Formula & Symmetry & Case & lab value & Functional & Remark & Result \\
\hline
tetragonal iron platinum germanide Fe6PtGe & P4/mmm & - & - & PET-OMat-S (machine-learned potential) & - & elastic constant C44 91.03 GPa; Poisson's ratio (Hill average) 0.353; longitudinal speed of sound in a polycrystal 4.444 km/s; transverse speed of sound in a polycrystal 2.119 km/s; elastic Debye temperature 306.1 K \\
hexagonal copper nickel sulfide CuNiS2 & P6_3/mmc & - & - & MACE-MPA-0 (machine-learned potential) & - & elastic constant C44 16.79 GPa; Poisson's ratio (Hill average) 0.331; longitudinal speed of sound in a polycrystal 4.936 km/s; transverse speed of sound in a polycrystal 2.480 km/s; elastic Debye temperature 323.7 K \\
tetragonal intermetallic CdIr2Ga2 & P4/mbm & - & - & rMS-RPBEl & - & density of states within about 0.2 eV of the Fermi level 0.260 states/eV per atom \\
cubic cobalt copper selenide Co4CuSe8 & F-43m & under biaxial strain of -0.5% in the (111) plane & - & LDA & - & density of states within about 0.4 eV of the Fermi level 0.632 states/eV per atom \\
cubic intermetallic Mn3FeZn12 & Im-3m & - & - & MACE-MPA-0 (machine-learned potential) & - & volume 14 Å³/atom \\
rhombohedral hafnium titanium chromium nitride HfTi2Cr2N5 & R3m & ordering with R3m symmetry, 30% of pairs unlike & - & HSEsol & not the ground state & theoretical band gap 0.0 eV \\
orthorhombic tungsten carbide W2C & Pnma & - & - & r²SCAN & - & density of states within about 0.4 eV of the Fermi level 0.438 states/eV per atom \\
tetragonal intermetallic Eu2Zn7Al & P-4m2 & uniaxial strain ε = -1% along [110] & - & GGA-PBEsol & doubtful & density of states within about 0.2 eV of the Fermi level 1.167 states/eV per atom; spin polarisation near the Fermi level 54.25 % \\
orthorhombic SiSe2 & Ibam & 2 GPa & SiSe2 (phase not stated) at ambient pressure: band gap = 2.4 eV & DSH & - & theoretical band gap 2.8 eV \\
tetragonal tantalum oxide TaO2 & I4_1/a & - & TaO2 (P42/mnm): band gap = 0.3 eV (film, spectroscopic ellipsometry) & HSE & - & theoretical band gap 1.3 eV \\
H-phase Ti2AlC & - & uniaxial strain ε = -2% along [0001] & - & SevenNet-l3i5 (machine-learned potential) & - & volume 14 Å³/atom \\
tetragonal Mn5Si2Al & I4/mmm & - & - & HSE03 & doubtful: it relaxed to a cell whose proportions differ from the given one's by over 8% & density of states within about 0.2 eV of the Fermi level 0.371 states/eV per atom; spin polarisation near the Fermi level -37.63 %; largest spin moment on one atom 4.035 μB \\
rhombohedral silver copper chloride AgCuCl6 & R-3 & - & - & vdW-DF3-opt2 & - & formation energy -0.4 eV/atom \\
orthorhombic intermetallic La2Cu2AlGa5 & Amm2 & uniaxial strain ε = -2.4% along [001] & - & r²SCAN & - & longest distance from Al to its first shell of neighbours 2.657 Å; mean transverse strain 0.956 % \\
monoclinic In2Ga2STe5 & Cm & - & - & PET-OMAD-S (machine-learned potential) & - & lowest optical phonon at the zone centre (negative if imaginary) 21.34 cm⁻¹ \\
monoclinic SrPb2SnTe3S & Pm & - & - & HLE17 & - & theoretical smallest direct gap 1.440 eV \\
monoclinic intermetallic Co3AlNi4 & P2/m & at the lattice parameters of Co3CuNi4 & - & GGA-PBEsol & - & mean distance to the nearest neighbour 2.405 Å; mean distance from the Al site to its 12 nearest neighbours 2.478 Å \\
orthorhombic iron boride FeB & Pnma & ↑↓↑↓ spin order & - & GGA-PBEsol & - & mean distance to the nearest neighbour 1.955 Å \\
tetragonal intermetallic HfAgZn6 & P4/mmm & - & - & GGA-PBEsol & - & density of states within about 0.2 eV of the Fermi level 0.298 states/eV per atom \\
monoclinic intermetallic V5Al & C2/m & - & - & r²SCAN & - & mean distance from the V site to its 14 nearest neighbours 2.780 Å \\
MgHgPb2As4 & I-4 & - & - & PBEsol+D3 & doubtful: it includes the strain energy of another functional's geometry & formation energy 0.0 eV/atom \\
tetragonal intermetallic V2RuNi3 & P4/mmm & - & - & HSE & without LO-TO splitting & highest zone-center phonon frequency 280 cm-1 \\
orthorhombic intermetallic Ni6AgAl2 & Fmmm & - & - & GGA-PBEsol & - & density of states within about 0.2 eV of the Fermi level 0.844 states/eV per atom \\
orthorhombic Cu2PbSnSeTe3 & Ama2 & at the lattice parameters of Cu2CdSnSeTe3 & - & GGA-PBEsol & - & mean electron effective mass 0.23 m_e \\